## monoclinic Rh$_2$Si$_3$Bi (space group Pm)
r2SCAN results
volume per atom: 18.1 A^3/atom

## monoclinic cadmium gold sulfide (CdAuS$_2$) (space group C2/m)
HSE06 results
calculated E$_g$: 0.98 eV

## hexagonal scandium monosulfide (space group P6$_3$/mmc)
r²SCAN+rVV10 results
volume per atom: 17.9 A^3/atom
measured: ScS (Fm-3m): volume 17.23 Å³/atom (diffraction)

## orthorhombic iron cobalt boride (FeCo$_2$B) (space group Pnma)
r2SCAN results
maximum local magnetic moment: 2.79 μB
net magnetization: 1.70 T
magnitude of the spin polarisation P at the Fermi energy: 55 %

## orthorhombic manganese cobalt germanide (Mn$_6$CoGe) (space group Amm2), (0 1 0) face
r2SCAN results
surface formation energy: 1.64 J/m²

## tetragonal TiTaCr intermetallic (space group P4$_1$22)
r2SCAN results
volume per atom: 15.7 A^3/atom

## alpha-V4As3 (space group Cmcm)
r2SCAN results
formation enthalpy: -0.61 eV/atom

## trigonal indium carbide (In$_{10}$C$_{21}$) (space group P$\bar{3}$), no spin
r²SCAN+rVV10 results
D$_{calc}$: 5.12 g cm⁻³
E$_{coh}$: 6.05 eV/atom
DOS(E$_F$): 0.171 per eV per atom